Simulation summary

r²SCAN predicts that AgAlO2 in P63/mmc has a mean atomic volume of 11 Å³ per atom. Experimentally, it has a volume of 11.09 Å³/atom (diffraction). HSE gives H4MnO2Br2 in C2/m (+1% uniaxial strain along [010]) (remark: not the ground state) a maximum atom-resolved spin moment of 4.585 μB.